First-principles data

Within PBEsol, tetragonal Mn3ZnF8 (space group #111) (+2.4% uniaxial strain along [001]) is found to have a lattice parameter a of 5.129 Å, a c-axis lattice parameter of 5.295 Å, a density of 4.556 g cm⁻³, a mean NN distance of 2.056 Å, a shortest Mn nearest-neighbour distance of 2.124 Å and a longest Mn bond length in the first coordination shell of 2.402 Å.
Within PET-OMAD-S (machine-learned potential), monoclinic Ga5AlN6 (space group #8) (-0.8% biaxial strain in the (001) plane) is found to have an E(ε) − E(0) of 1.555 meV/atom and an average in-plane stress (σ_xx + σ_yy)/2 (tensile > 0) of -2.786 GPa.
A nanosheet of GeS (+1.6% uniaxial strain in its plane, at right angles to a shortest lattice vector) was studied in HSE06@PBE, where its theoretical smallest direct gap equals 2.164 eV.
monoclinic ZrPtP2Cl2 (space group #6) (-0.5% uniaxial strain along [100]) was studied in PBE+D3(BJ), where its E(ε) − E(0) equals 0.125 meV/atom and its uniaxial normal stress (compression negative) equals -0.387 GPa.
Within HSEsol, cubic NaCaIn3P4 (space group #215) is found to have a theoretical smallest direct gap of 1.071 eV.
Within PBEsol+D3, In2AlAs3 (space group I-4m2) is found to have a volume of 25.7 Å³ per atom.
TiCl4 (space group P2/c) (on the lattice of HfCl4) was studied in r2SCAN+D3(BJ) (remark: doubtful), where its effective mass of electrons equals 5.46 m_e.
Within HSE06@PBE, 4H-SiC (+0.75% biaxial strain in the (0001) plane) is found to have a theoretical bandgap energy of 3.18 eV. Experiment gives unstrained SiC (4H, P63mc) a band gap of 3.2 eV (scanning tunnelling spectroscopy).
Within HSEsol, hexagonal Y2STe2 (space group #187) is found to have a theoretical smallest direct gap of 2.237 eV.
GaAs (+3% biaxial strain in the (001) plane) was studied in MACE-MPA-0 (machine-learned potential), where its volume equals 24.3 Å³ per atom. Measurements on unstrained GaAs (F-43m) find a volume of 22.59 Å³/atom (diffraction).
Pb2STe (space group R-3m) was studied in PBEsol0, where its theoretical bandgap energy equals 1.38 eV.
Within PBEsol, NiAs-type BaO (space group #194) (-2.4% uniaxial strain along [1-100]) is found to have an average lateral strain of 0.810 %.
Within HSE06@PBE, Ba3SrTa2O9 (space group P-3m1) is found to have a theoretical bandgap energy of 5.22 eV.
Within PET-OMAD-S (machine-learned potential), WMoO6 (space group Fm-3m) (+1.2% biaxial strain in the (001) plane) is found to have a volume of 14.0 Å³ per atom.
monoclinic GeSi3O8 (space group #5) was studied in PBEsol, where its enthalpy of formation equals -2.48 eV/atom.
Within rev-vdW-DF2, rhombohedral MnBi2Se2Te2 (space group #160) (-2% biaxial strain in the (0001) plane) is found to have a lattice parameter a of 4.111 Å, a c-axis lattice parameter of 40.41 Å, a density of 7.462 g cm⁻³, a mean NN distance of 2.867 Å, a shortest Te nearest-neighbour distance of 2.892 Å and a longest Te bond length in the first coordination shell of 3.238 Å.
Within LDA, Pb4S3Se (space group Cmmm) (-1.5% biaxial strain in the (001) plane) is found to have a theoretical bandgap energy of 0.00 eV.
A nanosheet of H2ZnO2 (+1% biaxial strain in its plane) was studied in PBEsol (remark: without LO-TO splitting), where its maximum zone-center phonon frequency (no LO-TO splitting) equals 3778 cm⁻¹.
Within PBEsol, trigonal Pb2SSe (space group #156) (remark: doubtful) is found to have an ε_∞ (isotropic average) of 10.83 and a polarization-averaged long-wavelength refractive index of 3.291.
wurtzite MgS was studied in PET-OMAD-S (machine-learned potential), where its lowest ω_opt(Γ) (< 0 if imaginary) equals 79.57 cm⁻¹.
Within PW91, Cu is found to have a volume of 12.0 Å³ per atom. As measured, it has a volume of 11.81 Å³/atom (diffraction).
cubic perovskite BaFeO3 (spins alternating (001) planes) was studied in PBE, where its volume equals 12.5 Å³ per atom. As measured, BaFeO3 (R3m) has a volume of 13.08 Å³/atom (293 K, diffraction).
Within r2SCAN, rhombohedral GaLaO3 (space group #167) (-1.2% biaxial strain in the (0001) plane) (remark: without LO-TO splitting) is found to have a maximum zone-center phonon frequency (no LO-TO splitting) of 743 cm⁻¹.
trigonal ScInN2 (space group #156) was studied in PBEsol, where its volume equals 14.9 Å³ per atom.
trigonal Pb2Si4C5Ge (space group #156) was studied in LDA (remark: doubtful: it includes the strain energy of another functional's geometry), where its enthalpy of formation equals 0.36 eV/atom.
BN (space group F-43m) was studied in GW (G0W0 from PBE), where its theoretical bandgap energy equals 6.07 eV. In the lab, BN (F-43m) shows a band gap of 6.4 eV (zincblende, 300 K, indirect).
RhCu (space group Cmmm) was studied in MACE-MPA-0 (machine-learned potential), where its enthalpy of formation equals 0.14 eV/atom.
cubic Al3GaAs4 (space group #215) (-1.5% biaxial strain in the (111) plane) was studied in GFN1-xTB (tight binding), where its E(ε) − E(0) equals 4.138 meV/atom and its average in-plane stress (σ_xx + σ_yy)/2 (tensile > 0) equals -2.043 GPa.
Within PBE, orthorhombic AlNbO4 (space group #65) (+1.6% biaxial strain in the (010) plane) is found to have an E(ε) − E(0) of 8.441 meV/atom and an average in-plane stress (σ_xx + σ_yy)/2 (tensile > 0) of 8.081 GPa.
monoclinic MgGeO3 (space group #12) was studied in PBE, where its orientationally averaged effective hole mass (harmonic average) equals 3.013 m_e.
HfZr3Ti2N6 (space group Amm2) (-1.5% biaxial strain in the (001) plane) was studied in PBEsol, where its volume equals 10.8 Å³ per atom.
Within BLYP, wurtzite HgTe (+2.4% biaxial strain in the (11-20) plane) is found to have a lowest ω_opt(Γ) (< 0 if imaginary) of 21.85 cm⁻¹.